First-principles data

trigonal CuScSi (P31m), Ta_Sc, 1 in 9 by GGA-PBEsol → substitutional energy 1.21 eV
niobium metal (Nb), (111) film, about 8 Å thick by GGA-PBEsol → workfunction 3.84 eV
trigonal ordered AlP0.5As0.5 (P3m1) by HSEsol → calculated max. energy gap near EF 2.442 eV, calculated E_LUMO − E_HOMO 2.442 eV
tetragonal MgCd2Se3(100) slab (I-4m2), 8.6 Å film by GGA-PBEsol → electron affinity χ 4.19 eV
trigonal MoHfC(11-20) slab (P3m1), 7.8 Å film by GGA-PBE → workfunction 3.40 eV
ThCoSn (P-62m) by r²SCAN → lattice parameter a 7.335 Å, unit-cell parameter c 4.055 Å, D_calc 10.80 g/cm^3, nearest-neighbor distance averaged over all atoms 2.834 Å, average nearest-neighbor distance around Sn (CN = 12) 3.093 Å
Ti2TaVO8 (P1) by HSE → net magnetic moment μ 0.17 μB per atom
D03 NiFe3, V_Ni^{0}, 32-atom cell, Fe-rich by rSCAN (remark: doubtful: it includes the strain energy of another functional's geometry) → defect formation energy 1.57 eV
monoclinic ordered BeSiAs1.5P0.5 (Pm), Ga_Si (next to 2 As and 2 P), 1 in 8 by GGA-PBE → electronic DOS in a window of about ±0.4 eV centered on the Fermi energy 0.110 states/eV per atom
monoclinic In2Ni3Sb2(010) slab (Cm), 6.1 Å film by r²SCAN → workfunction 4.54 eV
trigonal ZnBeSeTe (P3m1), Li_Be, 1 in 9 by GGA-PBEsol → calculated max. energy gap near EF 1.088 eV, calculated E_LUMO − E_HOMO 0.000 eV
triclinic ordered YAl0.5Ga1.5N3 (P1) by GGA-PBEsol → D_calc 5.339 g/cm^3, nearest-neighbor distance averaged over all atoms 1.971 Å, lattice parameter a 5.193 Å, unit cell dimension b 5.841 Å, unit-cell parameter c 5.880 Å, average nearest-neighbor distance around Al (CN = 4) 1.894 Å
trigonal NbTaN (P31m) by GGA-PBEsol → electronic DOS in a window of about ±0.4 eV centered on the Fermi energy 0.384 states/eV per atom
rhombohedral Sb2SeTe2 (R3m), sheet, 1 layer by PET-OMat-S+D3(BJ) (machine-learned potential) → cleavage energy Ecl 0.40 J m-2
monoclinic ordered BiSbS1.5Te1.25Se0.25 (Pm) by PBE+D3(BJ) → V/N 28.0 Å3/atom
monoclinic ordered W0.5Mo0.5Ge0.5Si1.5 (Cm) by r²SCAN → lattice parameter a 8.534 Å, unit cell dimension b 3.239 Å, unit-cell parameter c 6.480 Å, β angle of the conventional unit cell 112.2 degrees
monoclinic zirconium dioxide(001) slab (P2_1/c), 10.4 Å film by DFT-LDA → calculated Eg 3.46 eV; vs expt.: bulk ZrO2 (P21/c): band gap 5.5 eV
GaNi3, (111) film, about 8 Å thick by GGA-PBEsol → spin polarization around the Fermi energy -38.44 %, highest spin magnetic moment among all atomic sites 0.279 Bohr magnetons
tetragonal Co6TaTi (P4/mmm), Zr_Ta, 1 in 4 by DFT-LDA → lattice parameter a 3.539 Å, unit-cell parameter c 7.049 Å, average bond length at the dopant site (12 nearest neighbors) 2.550 Å, change in average atomic volume 0.722 %
orthorhombic ordered Ge0.5Sn0.5O2 (Cmmm) by GGA-PBE → V/N 11.5 Å3/atom
Ge5SSe2Te2 (Cm), (010) surface, 6.0 Å film by HSE (remark: doubtful: the cell's symmetry or starting geometry may have kept it from a lower structure) → calculated Eg 0.70 eV
Bi2Sb2Se3S3 (Cm) by PBE+D3(BJ) (remark: doubtful: the gap is so narrow that the bands may be crossed or inverted) → calculated Eg 0.14 eV
monoclinic Ti2FeS2Se2(001) slab (C2/m), 10.5 Å film by GGA-PBEsol (remark: doubtful) → γ_surf 1.37 J m-2
RuIr2NiAl4 (Pmmm) by GGA-PBEsol → polycrystalline transverse sound velocity 3.419 km/s, Debye temperature from elastic constants 482.5 K